BaPbZr₂O₆ in Amm2, biaxial ε∥ = -3%, (100) plane / GGA-PBEsol (remark: doubtful) / hole eff. mass (directional harmonic avg.): 1.392 m_e
ordered In₁.₅Ga₀.₅S₃ in R3, +3% biaxial strain in (0001), no Poisson relaxation / revTPSS / total energy per atom referenced to zero strain: 21.40 meV atom⁻¹ / half-trace of the in-plane stress tensor (compression negative): 5.264 GPa
zinc-blende AlP in F-43m, +0.8% biaxial strain in the (001) plane / GW (G0W0 from PBE) / calculated electronic band gap: 2.25 eV [observed: unstrained AlP (zinc blende, F-43m): band gap 2.43 eV (298 K)]
ordered Zr₀.₂₅Ti₀.₇₅O₂ in P4̄m2, biaxial ε∥ = -2.4%, (001) plane / GGA-PBE / volume: 12.2 Å³/atom
LaYAl₂O₆ in Imm2, biaxial ε∥ = +0.5%, (001) plane / GGA-PBE / calculated electronic band gap: 4.20 eV
willemite-II Si₃N₄ / MACE-MPA-0 (machine-learned potential) / enthalpy of formation: -1.05 eV per atom [observed: Si3N4 (P63): formation enthalpy -828 kJ/mol, or -1.226 eV/atom (powder, 298.15 K, fluorine combustion calorimetry)]
ScIn₂GaO₆ in R3, biaxial ε∥ = -0.75%, (0001) plane / GGA-PBEsol / total energy per atom referenced to zero strain: 1.562 meV atom⁻¹ / half-trace of the in-plane stress tensor (compression negative): -2.641 GPa
SrAl₄ in I4/mmm, +3% [001] uniaxial strain / revPBE+D3(BJ) / total energy per atom referenced to zero strain: 6.868 meV atom⁻¹ / uniaxial stress (tension positive): 3.261 GPa
ordered KSnAs₀.₅Sb₀.₅ in P3m1, +2% [11̄00] uniaxial strain / GW (G0W0 from PBE) (remark: doubtful: the step to a band edge, which was taken from another method's bands, may not hold here) / calculated electronic band gap: 0.21 eV
ordered GaTe₀.₅Se₀.₅ in P3m1, -1.6% [112̄0] uniaxial strain / PBE+D3(BJ) / calculated electronic band gap: 0.27 eV [observed: GaTe0.5Se0.5 (alloy, monoclinic, C2/m): band gap 1.8 eV (nanostructure, photoluminescence)]
CoZnO₂ in P6̄m2 / vdW-DF-cx / bulk modulus B: 167 GPa
CuO in P6₃mc, at 2.5 GPa / r2SCAN meta-GGA / mean density of states in a window of roughly ±0.2 eV centred on EF: 1.035 states/eV per atom / mean carrier speed at the Fermi energy: 2.439 10⁵ m/s
K₂PtBr₄ in P4/mmm, biaxial ε∥ = +1.6%, (001) plane / PET-OMat-S (machine-learned potential) / total energy per atom referenced to zero strain: 1.314 meV atom⁻¹ / half-trace of the in-plane stress tensor (compression negative): 0.348 GPa
Cd₂MgS₃ in P3m1 / CHGNet 0.3.0+D3(BJ) (machine-learned potential) / volume: 24.2 Å³/atom
Ni₂InSb in Immm, at 2 GPa / GGA-PBE / longest Ni bond length in the first coordination shell: 3.187 Å / volume change: -2.013 %
CaGaN in P4/nmm, biaxial ε∥ = +0.8%, (001) plane / GGA-PBE / mean density of states in a window of roughly ±0.2 eV centred on EF: 0.147 states/eV per atom
KTlCl₂ in P3̄m1, fixed KTlBr₂ cell / PW91 (remark: doubtful) / hole eff. mass (directional harmonic avg.): 1.652 m_e
PbSnHfTiO₆ in F4̄3m / GGA-PBE / hole eff. mass (directional harmonic avg.): 0.411 m_e
cubic perovskite SrNbO₃ in Pm3̄m / DFT-LDA / mean density of states in a window of roughly ±0.2 eV centred on EF: 0.229 states/eV per atom
rock-salt CaO in Fm-3m / r2SCAN meta-GGA / cell parameter a: 4.809 Å / density ρ: 3.349 g/cm^3 / average nearest-neighbor distance: 2.405 Å [observed: a = 4.81 Å (face-centred cubic), density 3.4 g/cm³ (lime, cubic)]
Co₂B in I4/mcm / DFT-LDA / density ρ: 8.765 g/cm^3 / average nearest-neighbor distance: 2.078 Å / cell parameter a: 4.870 Å / mean Co-site bond distance (CN = 15): 2.406 Å [observed: density 8100 kg/m³, a = 5.014, c = 4.215 Å]
BeReN₂ in P6₃/mmc / r2SCAN meta-GGA / mean density of states in a window of roughly ±0.2 eV centred on EF: 0.518 states/eV per atom
Fe₂PtNi₅ in Pmm2 / PET-OMat-S (machine-learned potential) / enthalpy of formation: -0.12 eV per atom
KLaCd2O4 in P4/mmm / SevenNet-0 (machine-learned potential) / lowest q = 0 optical phonon frequency ν_opt (minus sign if imaginary): -97.74 cm⁻¹